Q: What does r²SCAN give for monoclinic LaSeS (P2_1/c)?
A: The compression modulus is 70 GPa.

Q: What does r²SCAN give for tetragonal Sc3Rh2Cu (P4/mmm)?
A: The compression modulus is 127 GPa.

Q: What does r²SCAN give for tetragonal Hf3Pt4Sb4 (I-42m)?
A: The compression modulus is 128 GPa.

Task: estimate the r²SCAN result for orthorhombic PdPtAgIn (Pmmm).
Answer: compression modulus 155 GPa

Task: estimate the r²SCAN result for Ti4Co2Al5 (P2/m).
Answer: compression modulus 125 GPa

Q: What does r²SCAN+rVV10 give for rhombohedral Rb6OBr4 (R-3c)?
A: The compression modulus is 15 GPa.

Q: What does r²SCAN+rVV10 give for triclinic C15H16O4S (P-1)?
A: The compression modulus is 12 GPa.

Q: What does r²SCAN give for tetragonal ZrTi2Ni4Sb4 (I-42m)?
A: The compression modulus is 122 GPa.

Task: estimate the r²SCAN result for trigonal calcium metatantalate (P-31m).
Answer: compression modulus 115 GPa

Q: What does r²SCAN give for trigonal BiPdSbO6 (P-31c)?
A: The compression modulus is 151 GPa.

Q: What does r²SCAN give for TiTaRhAu (P4mm)?
A: The compression modulus is 190 GPa.

Task: estimate the r²SCAN result for orthorhombic Y2Ni2Ag (Cmmm).
Answer: compression modulus 83 GPa

Q: What does r²SCAN give for hexagonal WO3 (P6/mmm)?
A: The compression modulus is 194 GPa.
Measurements on WO3 (P21/c) find a bulk modulus of 27 GPa.

Q: What does r²SCAN+U give for monoclinic Sr2Ni(BO3)2 (C2/m)?
A: The compression modulus is 114 GPa.

Task: estimate the r²SCAN result for orthorhombic Sc2CuGa3 (Pmm2).
Answer: compression modulus 96 GPa

Q: What does r²SCAN give for tetragonal CaPt2InGe (P4/nmm)?
A: The compression modulus is 106 GPa.

Q: What does r²SCAN give for tetragonal MgNi7B3 (I4_1/amd)?
A: The compression modulus is 220 GPa.

Task: estimate the r²SCAN result for orthorhombic YPtAl2 (Cmcm).
Answer: compression modulus 104 GPa

Task: estimate the r²SCAN+U result for cubic Ba2MnTiO6 (Fm-3m).
Answer: compression modulus 176 GPa

Q: What does r²SCAN give for La2Pd2In (P4/mbm)?
A: The compression modulus is 75 GPa.
As measured, it has a bulk modulus of 48 GPa (linear compressibilities under hydrostatic pressure).

Task: estimate the r²SCAN result for Y2AlSe (Cmcm).
Answer: compression modulus 74 GPa

Q: What does r²SCAN+rVV10 give for cubic La4PS3 (Pm-3m)?
A: The compression modulus is 86 GPa.

Q: What does r²SCAN give for Ba5AgAu4 (P4/mmm)?
A: The compression modulus is 34 GPa.

Task: estimate the r²SCAN result for tetragonal Mg3RhAg2 (P4/mmm).
Answer: compression modulus 83 GPa